Simulation summary

[SevenNet-0 (machine-learned potential)] ordered ScIn0.5Ga0.5Se3 (space group R3, rhombohedral): atomic volume = 24.6 Å3/atom
[DFT-PBE] iridium monosilicide (space group P213, cubic): atomic volume = 13.6 Å3/atom [experiment: IrSi (Pnma): volume = 13.99 Å³/atom (diffraction)]